Calculated properties

Within linear response in r2SCAN, Nb2B2C (#187) is found to have an electron-phonon coupling λ of 0.72.
Within r2SCANh, MnV2O6 (#136) is found to have a calculated band gap of 1.1 eV. Measurements on MnV2O6 (C2/m) find a band gap of 1.31 eV (powder, diffuse reflectance).
Co2Ge3Te3 (#146) was studied in a learned potential, on a structure that the potential relaxed and DFT didn't, where its volume by a learned potential, on a structure that it relaxed and DFT didn't equals 22.62 Å³ per atom, its formation energy by a learned potential, on a structure that it relaxed and DFT didn't equals 0.132 eV per atom and its energy above rivals by a learned potential, on a structure that it relaxed and DFT didn't equals 375 meV per atom.
ZnGeAsP (#9) (carriers: both) was studied in HSE06 with spin-orbit coupling where it matters, where its mean electron mass equals 0.23 m_e.
NaCl-type LuBi was studied in r2SCAN+rVV10, where its calculated band gap equals 0.0 eV. In the lab, LuBi (Fm-3m) shows a band gap of 0 eV (metallic, no gap).
Within r2SCAN+rVV10, La2SF4 (R-3m) is found to have a net moment of 0.0 μB/atom.
the WO3(110) surface (#9) was studied in r2SCAN+U (remark: may be polar), where its surface energy equals 0.7 J/m2.
Within r2SCAN+rVV10, the pyrite-type SnO2(201) surface is found to have a surface energy of 1.8 J/m2.
Sc2BeSi3 (P6/mmm) (spin-orbit: if heavy) was studied in r2SCAN, where its phonon-limited resistivity at 300 K along the best direction in r2SCAN, with any correction for spin-orbit coupling equals 18.19 μΩ cm, its ratio of the highest to the lowest resistivity by direction in r2SCAN, with any correction for spin-orbit coupling equals 1.59, its phonon-limited resistivity at 77 K by Ziman's formula in r2SCAN, with any correction for spin-orbit coupling equals 1.79 μΩ cm, its rise of the phonon-limited resistivity with temperature at 300 K in r2SCAN, with any correction for spin-orbit coupling equals 0.420 % per K, its Drude lifetime of the electrons at 300 K in r2SCAN, with any correction for spin-orbit coupling equals 26.8 fs and its plasma energy in r2SCAN, with any correction for spin-orbit coupling equals 2.97 eV.
Within r2SCAN, Ga2GeAs (#115) is found to have a root-mean-square Fermi velocity of 8.21 10⁵ m/s, a plasma frequency along a of 5.00 eV, a plasma frequency along b of 5.00 eV and a plasma frequency along c of 3.01 eV.
Within r2SCAN, the CoGe2(110) surface (#225) (non-spin-polarized) is found to have a surface energy of 1.2 J/m2.
Pb4MgS5 (#12) was studied in r2SCAN+rVV10, where its energy of formation equals -0.8 eV/atom.